DFT results

## Mn7Co (I4/mmm)
r²SCAN results
net magnetic moment: 0.20 μB per atom

## MgIr8 (I4/mmm)
GFN1-xTB (tight binding) results
shear modulus (Hill average): 43.75 GPa
Young's modulus (Hill average): 118.9 GPa
elastic constant C11: 197.2 GPa
elastic constant C12: 126.4 GPa
elastic constant C13: 89.88 GPa
elastic constant C33: 259.5 GPa

## Nb3Pt2 (P6_3/mmc)
PBEsol+SOC results
density of states within about 0.2 eV of the Fermi level: 0.952 states/eV per atom

## Ta3ZnN (Cmcm)
TM results
theoretical band gap: 0.00 eV

## wurtzite LiBr (P6_3mc), at p = 1.5 GPa
GW (G₀W₀@PBE) results
theoretical band gap: 7.52 eV
expt.: LiBr (Fm-3m) at ambient pressure: band gap = 7.6 eV

## HfPt2S2Se4 (P3m1)
vdW-DF2 results
theoretical band gap: 0.61 eV

## RuCu3Al8 (C222)
LDA results
density of states within about 0.4 eV of the Fermi level: 0.405 states/eV per atom

## ordered YSc0.5Ga0.5N2 (Pmmm)
PET-MAD-S 1.6 (machine-learned potential) results
shear modulus (Hill average): 112.4 GPa
Young's modulus (Hill average): 276.0 GPa
Poisson's ratio (Hill average): 0.228
longitudinal speed of sound in a polycrystal: 7.516 km/s
transverse speed of sound in a polycrystal: 4.463 km/s
elastic Debye temperature: 628.7 K

## Mn3Pt5 (P4/mmm)
PET-OMat-S (machine-learned potential) results
remark: not the ground state
lowest optical phonon at the zone centre (negative if imaginary): 44.79 cm⁻¹

## wurtzite-derived Mg2PN3, uniaxial strain ∥ [001]: +1.5%, transverse dimensions constant
GGA-PBEsol results
median energy of the optical transitions: 8.670 eV
energy relative to the unstrained cell: 1.369 meV/atom
uniaxial stress, positive in tension: 2.946 GPa

## epsilon-Ti2N (P42/mnm), -4.5% uniaxial strain along [001], other dimensions held
r²SCAN results
density of states within about 0.2 eV of the Fermi level: 0.432 states/eV per atom
energy relative to the unstrained cell: 39.97 meV/atom
uniaxial stress, positive in tension: -24.27 GPa

## InSiGe2C3N (Pm)
PET-MAD-S 1.6+D3(BJ) (machine-learned potential) results
bulk modulus: 184 GPa

## Mg2Cd5Te7 (R3m), (0001)-plane biaxial strain: +2.25%
GGA-PBEsol results
mean electron effective mass: 0.08 electron masses

## Rh3Cu2Ag2 (Amm2)
GGA-PBEsol results
formation energy: 0.15 eV per atom

## BaLaAlO4 (Imma)
r²SCAN results
theoretical smallest direct gap: 2.580 eV

## MnVSe3 (P2_1/m), +2.25% biaxial strain parallel to (001), zero out-of-plane strain
LDA results
density of states within about 0.2 eV of the Fermi level: 0.781 states/eV per atom
largest spin moment on one atom: 3.379 μB

## LiSb3O4Br2 (Amm2), in the unit cell of LiSb3O4Cl2
r²SCAN results
bulk modulus: 75 GPa

## SnZrVTe6 (Cm)
r2SCAN+rVV10 results
density: 6.362 g/cm³
mean distance to the nearest neighbour: 2.813 Å
lattice constant a: 14.81 Å
lattice constant b: 3.948 Å
lattice constant c: 9.463 Å
β of the conventional cell: 104.5 °

## TiRuAl2 (F-43m), (111)-plane biaxial strain: +1.5%
QSGW results
theoretical band gap: 0.63 eV

## C6H6N2O5 (P2_1/c), at p = 2 GPa
HSE06+D3 results
lattice constant a: 6.272 Å
lattice constant b: 7.963 Å
lattice constant c: 14.91 Å
density: 1.798 g/cm³
mean distance to the nearest neighbour: 1.133 Å
shortest distance from N to its first shell of neighbours: 1.043 Å

## ordered In0.8Ga0.2Sb (I-4)
r²SCAN results
remark: doubtful: the gap is so narrow that the bands may be crossed or inverted
theoretical smallest direct gap: 0.078 eV
expt.: In0.8Ga0.2Sb (alloy, F-43m): band gap = 0.23 eV (polycrystal, 300 K, electrical and optical)

## ordered WAl0.5In0.5S4 (C2/m), 0% unlike-species pairs, C2/m ordering
HSE results
volume: 20.1 Å³ per atom

## ordered GeS0.75Se0.25 (Pmm2)
TASK results
theoretical smallest direct gap: 1.174 eV

## Al7AsSb6 (I-4m2)
r2SCAN+SOC results
remark: doubtful: it includes the strain energy of another functional's geometry
formation energy: -0.30 eV per atom

## C2H12Ga2N2 (P2_1/c), at p = 2 GPa
vdW-DF-C09 results
remark: doubtful
hole mass (harmonic mean over directions): 1.800 m_e

## C9H11ClN2O (P-1)
HSE06+D3 results
theoretical smallest direct gap: 3.872 eV

## Ta3VNi2 (Fmm2)
HISS results
density of states within about 0.2 eV of the Fermi level: 0.721 states/eV per atom

## NbP6O12 (R-3)
r²SCAN results
formation energy: -1.88 eV per atom

## CuGeP2 (Cm)
GGA-PBEsol results
volume: 18.5 Å³ per atom

## Hf2IrAl5 (C2/m), in the unit cell of Ti2IrAl5
optB88-vdW results
density of states within about 0.2 eV of the Fermi level: 0.418 states/eV per atom

## ordered PtIn0.75Al0.25 (I4/mmm)
PET-OMAD-S (machine-learned potential) results
remark: without LO-TO splitting
highest zone-center phonon frequency: 275 cm⁻¹

## PPbF7 (P-1)
r2SCAN+rVV10 results
shear modulus (Hill average): 19.95 GPa
Young's modulus (Hill average): 51.66 GPa
Poisson's ratio (Hill average): 0.295